{"compound": "LiF", "space_group": "F-43m", "system": "at 6 GPa", "method": "PBE", "calculated smallest valence-to-conduction band gap at the same k-point [eV]": 8.360, "measured": "LiF (Fm-3m) at ambient pressure: band gap = 14.2 eV (bulk)"}
{"compound": "Mg2ZnO3", "space_group": "I4/mmm", "system": "(001) biaxial strain, ε = -1.6%", "method": "PBE0@PBE", "calculated smallest valence-to-conduction band gap at the same k-point [eV]": 5.888}
{"compound": "AlB4N3As2", "space_group": "Cm", "system": "with the lattice vectors of AlB4N3P2", "method": "PBEsol+D3(BJ)", "calculated smallest valence-to-conduction band gap at the same k-point [eV]": 1.298}
{"compound": "Si5P6O25", "space_group": "R-3", "system": "(0001)-plane biaxial strain: +3.6%, cell clamped out of plane", "method": "HSE06@PBE", "calculated smallest valence-to-conduction band gap at the same k-point [eV]": 7.030}
{"compound": "Ba2HgZnO4", "space_group": "P4/mmm", "method": "HSEsol", "calculated smallest valence-to-conduction band gap at the same k-point [eV]": 2.285}
{"compound": "BiSbO4", "space_group": "Cmmm", "system": "+1.6% biaxial strain in the (001) plane", "method": "HSE06@PBE", "calculated smallest valence-to-conduction band gap at the same k-point [eV]": 2.988}
{"compound": "Pb2ZrSnO6", "space_group": "Amm2", "system": "(001)-plane biaxial strain: +2%, cell clamped out of plane", "method": "PBEsol", "calculated smallest valence-to-conduction band gap at the same k-point [eV]": 2.216}
{"compound": "GaScAl2O6", "space_group": "R3", "system": "(0001) biaxial strain, ε = -2%", "method": "LDA", "calculated smallest valence-to-conduction band gap at the same k-point [eV]": 4.965}
{"compound": "Ga2TeSe", "space_group": "P3m1", "system": "+1.6% biaxial strain in the (0001) plane", "method": "PBE+D3(BJ)", "remark": "doubtful: the gap is so narrow that the bands may be crossed or inverted", "calculated smallest valence-to-conduction band gap at the same k-point [eV]": 0.087, "measured": "GaTe0.5Se0.5 (alloy, monoclinic, C2/m): band gap = 1.8 eV (nanostructure, photoluminescence)"}
{"compound": "LuAgOS", "space_group": "I-4m2", "method": "r2SCAN", "calculated smallest valence-to-conduction band gap at the same k-point [eV]": 1.804}
{"compound": "Al2CS", "space_group": "P3m1", "method": "GW (G0W0@LDA)", "calculated smallest valence-to-conduction band gap at the same k-point [eV]": 2.968}
{"compound": "cubic strontium titanium trioxide", "system": "-1% uniaxial strain parallel to [001]", "method": "GW (G0W0@LDA)", "calculated smallest valence-to-conduction band gap at the same k-point [eV]": 3.755, "measured": "unstrained SrTiO3 (cubic perovskite, Pm-3m): smallest direct gap = 3.77 eV (single crystal, 300 K, spectroscopic ellipsometry)"}
{"compound": "ZrTi3N4Cl4", "space_group": "Cmm2", "method": "HSE03", "calculated smallest valence-to-conduction band gap at the same k-point [eV]": 1.610}
{"compound": "YScInN3", "space_group": "Imm2", "system": "(001) biaxial strain, ε = -2.4%", "method": "WC", "calculated smallest valence-to-conduction band gap at the same k-point [eV]": 1.159}
{"compound": "In2Ga3AlN6", "space_group": "Cm", "method": "PBE", "calculated smallest valence-to-conduction band gap at the same k-point [eV]": 0.970}
{"compound": "aurous bromide", "space_group": "P42/ncm", "method": "PBE0@PBE", "calculated smallest valence-to-conduction band gap at the same k-point [eV]": 3.156}
{"compound": "Ge3Si5", "space_group": "P3m1", "method": "LDA", "calculated smallest valence-to-conduction band gap at the same k-point [eV]": 0.306}
{"compound": "BiSbSe2Te", "space_group": "R3m", "system": "+1.5% biaxial strain in the (0001) plane, other dimensions held", "method": "HSE06", "calculated smallest valence-to-conduction band gap at the same k-point [eV]": 0.708, "measured": "unstrained BiSbSe2Te (tetradymite solid solution, R-3m): band gap = 0.3 eV (77 K, scanning tunneling spectroscopy)"}
{"compound": "InGaO3", "space_group": "I4/mcm", "system": "at 9 GPa", "method": "HSE06@PBE", "calculated smallest valence-to-conduction band gap at the same k-point [eV]": 1.796, "measured": "InGaO3 (β-Ga2O3 type, C2/m) at ambient pressure: band gap = 3.3 eV (approximate)"}
{"compound": "GeBiSbTe4", "system": "atomically thin sheet", "method": "PBEsol", "calculated smallest valence-to-conduction band gap at the same k-point [eV]": 0.953}
{"compound": "Sn2S3Se", "space_group": "Imm2", "system": "+2.4% uniaxial deformation along [100], cell otherwise fixed", "method": "HSE06@PBE", "calculated smallest valence-to-conduction band gap at the same k-point [eV]": 1.646}
{"compound": "Na2TaNbO6", "space_group": "P4/mmm", "system": "(001)-plane biaxial strain: -4.5%, cell clamped out of plane", "method": "PBE", "calculated smallest valence-to-conduction band gap at the same k-point [eV]": 2.293}
{"compound": "cubic perovskite calcium metastannate", "space_group": "Pm-3m", "method": "HSE06@PBE", "calculated smallest valence-to-conduction band gap at the same k-point [eV]": 4.977}
{"compound": "Zn2SeTe", "space_group": "P3m1", "method": "PBEsol0", "calculated smallest valence-to-conduction band gap at the same k-point [eV]": 1.596, "measured": "ZnSe0.5Te0.5 (alloy, F-43m): band gap = 2.12 eV"}
{"compound": "InGa3Se4", "space_group": "P3m1", "method": "r²SCAN+rVV10+SOC", "calculated smallest valence-to-conduction band gap at the same k-point [eV]": 1.106}
{"compound": "Ga5Al3Se8", "space_group": "P3m1", "system": "strained +3.38% in shear between [1-100] and [0001]", "method": "PBE+D3(BJ)", "calculated smallest valence-to-conduction band gap at the same k-point [eV]": 1.210}
{"compound": "tetragonal hafnium(IV) oxide", "method": "HSE06@PBE", "calculated smallest valence-to-conduction band gap at the same k-point [eV]": 6.531, "measured": "HfO2 (monoclinic, P21/c): smallest direct gap = 5.61 eV (powder, 300 K, diffuse reflectance)"}
{"compound": "LiAuTe", "space_group": "Fddd", "system": "+1.5% uniaxial strain along [010]", "method": "PBE", "calculated smallest valence-to-conduction band gap at the same k-point [eV]": 1.620}
{"compound": "LaLuAl2O6", "space_group": "R32", "system": "-2.4% biaxial strain in the (0001) plane", "method": "PBE", "calculated smallest valence-to-conduction band gap at the same k-point [eV]": 4.794}
{"compound": "MgHgZnS3", "space_group": "P3m1", "system": "(0001) biaxial strain, ε = -2.4%", "method": "HSE06", "calculated smallest valence-to-conduction band gap at the same k-point [eV]": 1.954}
{"compound": "WMoS2Se2", "space_group": "Cm", "method": "PBE0@PBE", "calculated smallest valence-to-conduction band gap at the same k-point [eV]": 2.534, "measured": "WMoS2Se2 (alloy, P63/mmc): optical gap = 1.74 eV (nanostructure, UV-Vis absorbance)"}
{"compound": "SnGeSe2", "space_group": "P21/m", "method": "rev-vdW-DF2", "calculated smallest valence-to-conduction band gap at the same k-point [eV]": 0.764}